Computed values

Formula, Space group, Case, Functional, Remark, Calculated band gap [eV], lab value
CdCl2, R-3m, +2% biaxial strain in the (0001) plane, HSE06@PBE, -, 4.59, "unstrained CdCl2 (R-3m): band gap 6.4 eV (single crystal, near-normal-incidence reflectance)"
Sn2FeNbO6, "Pmm2, No. 25", uniaxial [010] strain of +0.8%, rev-vdW-DF2, doubtful: the gap is so narrow that the bands may be crossed or inverted, 0.05, -
LiBeAs, "P6_3/mmc, No. 194", -, LDA, -, 1.31, -
Mg2GeSiN4, Pc, +1.5% shear strain between [100] and [010], LDA, -, 3.63, -
Si3C, "P3m1, No. 156", -, r2SCAN+rVV10, -, 0.00, -
ScAlN2O8, "C2, No. 5", using the GaAlN2O8 cell parameters, B3LYP, -, 6.17, -
zinc blende indium bismuthide, -, biaxially strained by -0.8% in the (110) plane, GGA-PBE, -, 0.00, -
Al2PAs, P3m1, on the lattice of Ga2PAs, r²SCAN, -, 2.09, -
TiVO4, "I-4m2, No. 119", initial symmetry I-4m2, GGA-PBE, -, 0.00, -
WSSe, P3m1, -, PBE+D3(BJ), -, 0.45, "WSSe (P3m1): optical gap 1.9 eV (film, 1 layer, 0 K, photoluminescence)"
Bi2SbTe3, P3m1, -, HSE, doubtful: the gap is so narrow that the bands may be crossed or inverted, 0.11, -
CdSb2TiS6, "R3, No. 146", using the MgSb2TiS6 cell parameters, GGA-PBEsol, -, 0.77, -
GeSiO4, I-4, +1.2% biaxial strain in the (110) plane, GGA-PBE, -, 5.22, -
hcp Y, P63/mmc, "+2.4% biaxial strain in the (0001) plane, other dimensions held", GGA-PBE, -, 0.00, "unstrained Y (α, P63/mmc): band gap 0 eV (a metal, no gap)"
Sr2HfSnO6, "P4/mmm, No. 123", at a pressure of 4 GPa, GGA-PBE, -, 2.77, -
gallium(II) selenide (GaSe), "Fm-3m, No. 225", -, r2SCAN+D3(BJ), -, 0.00, GaSe (phase not stated): band gap 2.09 eV (298 K)
ordered Sn0.5Si0.5C, "P6_3mc, No. 186", -, GGA-PBE, -, 1.58, -
ordered GeS0.125Se0.875, "Cm, No. 8", uniaxial [010] strain of -0.75%, HSE06@PBE, -, 1.29, -
InAlN2, P-6m2, -, LDA, -, 0.72, "Al0.5In0.5N (alloy, wurtzite, P63mc): optical gap 2.56 eV (film, sputtered on sapphire, degenerate n-type 10^20-10^21 cm-3, Burstein-Moss shifted)"
zinc blende aluminum arsenide, -, at a pressure of 3 GPa, WC, -, 1.28, "AlAs (zincblende, F-43m) at ambient pressure: band gap 2.15 eV (298 K)"
Na3AgH4O4, "Cm, No. 8", uniaxial [010] strain of -2.25%, HSE06@PBE, -, 2.77, -
HfZrSi2O8, "C222, No. 21", "uniaxial ε_[100] = +1%, ε⊥ = 0", HSE06@PBE, -, 5.48, -
Ba2SrTi3O9, Cmmm, -3.6% uniaxial strain along [010], HSE03, -, 2.83, -
ordered Si0.25Ge0.75O2, "Immm, No. 71", -, PBE+D3(BJ), -, 1.77, -